crystal & symmetry & system & theory & remark & result & lab value \\
\hline
monoclinic Fe$_{4}$Pt$_{3}$Pd$_{2}$ & #12 & - & EAM (force field) & without LO-TO splitting & highest-frequency Γ mode without LO–TO splitting 240 cm⁻¹ & - \\
tetragonal Fe$_{5}$NiSi$_{2}$ & #115 & - & DFT (PBEsol) & - & mean density of states in a window of roughly ±0.2 eV centred on E$_{F}$ 0.630 states/eV per atom; spin polarization ratio near the Fermi energy 3.81 %; largest atomic spin magnetic moment 2.497 μB; E$_{MCA}$ (positive: easy axis, negative: easy plane) 0.024 meV atom⁻¹; uniaxial magnetocrystalline anisotropy constant K$_{u}$ (positive for easy axis) 0.361 MJ/m³; orbital moment m$_{orb}$ of the most strongly magnetic element 0.033 μB & - \\
ilmenite cadmium metastannate & #148 & -1% uniaxial strain along [11-20] & HSE06 hybrid DFT & - & unit-cell edge length a 5.468 Å; unit cell dimension c 15.12 Å; crystallographic density D$_{x}$ 7.157 g/cm^3; average distance from each atom to its closest neighbor 2.077 Å; shortest Cd nearest-neighbour distance 2.218 Å; largest Cd–ligand distance in the first coordination shell 2.502 Å & unstrained CdSnO3 (R-3): a = 5.453, c = 14.96 Å; unstrained CdSnO3 (perovskite type, Pnma): density = 7.615 g/cm³ (X-ray cell volume) \\
LaAg7O12 & Im-3 & - & OFR2 & - & mean density of states in a window of roughly ±0.4 eV centred on E$_{F}$ 0.330 states/eV per atom & - \\
Ti5Cu3 & P4/mmm & - & HSE06 hybrid DFT & - & volume per atom 15.1 Å3/atom & - \\
tetragonal NbSi$_{5}$C$_{6}$ & #115 & - & GFN1-xTB (tight binding) & - & C33 281.4 GPa; C44 100.3 GPa; Poisson's ratio (Voigt–Reuss–Hill average) 0.276; polycrystalline longitudinal elastic wave velocity v$_{l}$ 9.216 km/s; speed of sound (shear waves, polycrystal) 5.124 km/s; Θ$_{D}$ (elastic) 747.8 K & - \\
PdCu8 & I4/mmm & - & HSE06 hybrid DFT & - & calculated E$_{g}$ 0.00 eV & - \\
Pt5Pd & P4/mmm & - & HSE06 hybrid DFT & - & formation enthalpy -0.01 eV atom⁻¹ & - \\
monoclinic Ru$_{3}$Rh$_{2}$Co$_{2}$ & #12 & - & N12 & doubtful: it includes the strain energy of another functional's geometry & formation enthalpy 0.10 eV atom⁻¹ & - \\
moncheite (platinum ditelluride) & - & +1% biaxial strain in the (0001) plane & DFT-LDA & - & mean density of states in a window of roughly ±0.2 eV centred on E$_{F}$ 0.434 states/eV per atom; E$_{strain}$ 2.547 meV atom⁻¹; average of the two in-plane principal stresses (tension taken as positive) 1.713 GPa & - \\
α-ditantalum carbide & #164 & -4.5% biaxial strain in the (10-10) plane & SCAN & doubtful & average band velocity magnitude at E$_{F}$ 4.384 10⁵ m/s & - \\
tetragonal Lu$_{3}$Co$_{2}$Zn & #123 & - & DFT (PBEsol) & - & incompressibility 95 GPa & - \\
triclinic WNb$_{2}$ & #2 & - & r2SCAN meta-GGA & - & volume per atom 17.2 Å3/atom & - \\
hexagonal manganese disulphide (MnS$_{2}$) & #186 & -1.2% biaxial strain in the (0001) plane & rev-vdW-DF2 & - & average of the two in-plane principal stresses (tension taken as positive) -0.652 GPa & - \\
tetragonal YOs$_{2}$Ge$_{2}$ & #139 & - & DFT (PBEsol) & - & crystallographic density D$_{x}$ 11.69 g/cm^3; average distance from each atom to its closest neighbor 2.592 Å; unit-cell edge length a 4.191 Å; unit cell dimension c 9.940 Å; mean Y-site bond distance (CN = 16) 3.232 Å & - \\
cubic Ru$_{3}$Ge & #225 & - & WC & - & volume per atom 13.8 Å3/atom & - \\
orthorhombic Pt$_{2}$NiCu$_{9}$ & #65 & - & WC & - & calculated E$_{g}$ 0.00 eV & - \\
Ni12AlAgCu2 & P-1 & - & HSE06 hybrid DFT & - & mean density of states in a window of roughly ±0.4 eV centred on E$_{F}$ 0.296 states/eV per atom; spin polarization ratio near the Fermi energy -28.05 %; largest atomic spin magnetic moment 0.973 μB & - \\
Mg4SSe3 & Amm2 & - & DFT (PBEsol) & - & directionally averaged hole effective mass (harmonic mean) 0.535 m_0 & - \\
Ge5Te6 & R-3m & - & MS-B86bl & doubtful: it includes the strain energy of another functional's geometry & formation enthalpy -0.06 eV atom⁻¹ & - \\
cubic trinickel silicide (Ni$_{3}$Si) & #225 & on the lattice of Fe3Si & r2SCAN meta-GGA & - & net magnetic moment μ 0.00 Bohr magnetons per atom & - \\
trigonal CsScCuF$_{6}$ & #149 & - & r2SCAN meta-GGA & - & net magnetic moment μ 0.11 Bohr magnetons per atom & - \\
pyrite-type lead(IV) oxide & - & - & revM06 & - & calculated lowest direct band-gap energy E$_{dir}$ 1.798 eV & - \\
rhombohedral K$_{2}$MnGeF$_{6}$ & #148 & +2% biaxial strain in the (0001) plane & HSE06 hybrid DFT & - & calculated E$_{g}$ 4.13 eV & - \\
triclinic Mn$_{2}$Pt$_{3}$Pd$_{3}$ & #1 & - & PET-OMat-S (machine-learned potential) & doubtful & volume per atom 15.2 Å3/atom & - \\
trigonal V$_{2}$IrNi$_{2}$Si$_{4}$ & #156 & +2% uniaxial strain along [0001], other dimensions held & PBEsol+DMFT & - & largest paramagnetic-state d-shell local moment at long times 0.843 μB; maximum instantaneous local moment of a d shell 2.118 μB; quasiparticle mass enhancement 1/Z 1.605 & - \\
tetragonal Nb$_{2}$TiMo & #123 & +1% uniaxial strain along [001], other dimensions held & DFT (PBEsol) & - & mean density of states in a window of roughly ±0.2 eV centred on E$_{F}$ 1.348 states/eV per atom; average band velocity magnitude at E$_{F}$ 3.949 10⁵ m/s; E$_{strain}$ 0.660 meV atom⁻¹; uniaxial stress (tension positive) 2.323 GPa & - \\
tetragonal Al$_{2}$PAs & #115 & on the lattice of Ga2PAs & DFT (PBEsol) & - & wavenumber of the lowest-lying optical phonon at the Brillouin zone centre (negative if imaginary) 81.88 cm⁻¹ & - \\
ScAu6Zn & C2/m & P4/mmm order & HSE12s & - & mean density of states in a window of roughly ±0.4 eV centred on E$_{F}$ 0.360 states/eV per atom & - \\
tetragonal MgSc$_{2}$Fe & #123 & -1% biaxial strain in the (001) plane & SevenNet-0 (machine-learned potential) & - & wavenumber of the lowest-lying optical phonon at the Brillouin zone centre (negative if imaginary) 52.85 cm⁻¹ & - \\
tetragonal C$_{24}$H$_{20}$Si & #114 & +1% biaxial strain in the (110) plane, other dimensions held & HSE06+D3 & - & calculated lowest direct band-gap energy E$_{dir}$ 5.196 eV; E$_{strain}$ -0.095 meV atom⁻¹; average of the two in-plane principal stresses (tension taken as positive) 0.224 GPa & - \\
monoclinic NaBiHf$_{2}$O$_{6}$ & #12 & - & ωB97X & - & calculated E$_{g}$ 8.79 eV & - \\